Compound & Symmetry & Case & Method & Computed band gap [eV] & experimental value \\
\hline
Y3Ru4Bi intermetallic & C2/m, no. 12 & - & MS-B86bl & 0.00 & - \\
KInS (potassium indium sulfide) & Cmcm, no. 63 & - & hybrid DFT (HSE06) & 0.00 & - \\
ZnBi2O4 (zinc bismuth oxide) & C2/m, no. 12 & (010) face, thickness t = 8.5 Å & DFT (PBEsol) & 1.94 & - \\
ZnTe (zinc telluride) & F-43m, no. 216 & (110) face, thickness t = 17.1 Å & LAK & 2.21 & bulk ZnTe (F-43m): band gap = 2.26 eV \\